Calculated properties

According to r2SCAN meta-GGA, ZrNbCGe in P-3m1 has a phonon-induced electrical resistivity parallel to the basal plane at 300 K of 26.04 uOhm cm, a 300 K lattice-scattering resistivity along c of 50.08 uOhm cm, an electron-phonon coupling strength λ of 0.473 and an average distance an electron travels between collisions at 300 K of 5.599 nm.
According to r2SCAN meta-GGA, the La-Au-Ga compound LaAuGa3 in I4mm has a phonon-induced electrical resistivity parallel to the basal plane at 300 K of 20.98 uOhm cm, a 300 K lattice-scattering resistivity along c of 24.50 uOhm cm, an electron-phonon coupling strength λ of 0.353 and an average distance an electron travels between collisions at 300 K of 10.77 nm.
At the r2SCAN meta-GGA level, delafossite PdCoO2 in R-3m (under 5 GPa pressure) shows a phonon-induced electrical resistivity parallel to the basal plane at 300 K of 2.806 uOhm cm, a 300 K lattice-scattering resistivity along c of 982.5 uOhm cm, an electron-phonon coupling strength λ of 0.056 and an average distance an electron travels between collisions at 300 K of 55.92 nm. In experiments on PdCoO2 (R-3m) at ambient pressure, the resistivity is 1070 μΩ cm (single crystal, along c, 300 K). In experiments on PdCoO2 (R-3m) at ambient pressure, the resistivity is 3.65 μΩ cm (in the basal plane, 300 K, four top contacts).
According to DFT (PBEsol), the Ba-Sr-Ca compound Ba2SrCa in P4mm (remark: doubtful) has a phonon-induced electrical resistivity parallel to the basal plane at 300 K of 90.41 uOhm cm, a 300 K lattice-scattering resistivity along c of 95.28 uOhm cm, an electron-phonon coupling strength λ of 0.248 and an average distance an electron travels between collisions at 300 K of 4.662 nm.
According to r2SCAN meta-GGA, Y3SbTe2 in P-3m1 (in the In3SbTe2 lattice) has a phonon-induced electrical resistivity parallel to the basal plane at 300 K of 35.39 uOhm cm, a 300 K lattice-scattering resistivity along c of 32.94 uOhm cm, an electron-phonon coupling strength λ of 0.521 and an average distance an electron travels between collisions at 300 K of 4.800 nm.
At the DFT (PBEsol) level, hcp Ag in P63/mmc shows a phonon-induced electrical resistivity parallel to the basal plane at 300 K of 2.043 uOhm cm, a 300 K lattice-scattering resistivity along c of 1.896 uOhm cm, an electron-phonon coupling strength λ of 0.148 and an average distance an electron travels between collisions at 300 K of 43.93 nm. Measurements on Ag (Fm-3m) find a resistivity of 1.6 μΩ cm (300 K) and an electron–phonon coupling constant of 0.1 (empirical, from tunnelling, Tc and specific heat). Measurements on Ag (fcc, Fm-3m) find a resistivity of 1.62 μΩ cm (293 K).
According to r2SCAN meta-GGA, the Ti-Ag-In compound TiAg2In in P4mm has a phonon-induced electrical resistivity parallel to the basal plane at 300 K of 22.24 uOhm cm, a 300 K lattice-scattering resistivity along c of 21.56 uOhm cm, an electron-phonon coupling strength λ of 0.328 and an average distance an electron travels between collisions at 300 K of 6.707 nm.
According to r2SCAN meta-GGA, the Zr-Ta compound ZrTa in P4/nmm has a phonon-induced electrical resistivity parallel to the basal plane at 300 K of 34.45 uOhm cm, a 300 K lattice-scattering resistivity along c of 65.75 uOhm cm, an electron-phonon coupling strength λ of 1.105 and an average distance an electron travels between collisions at 300 K of 1.953 nm.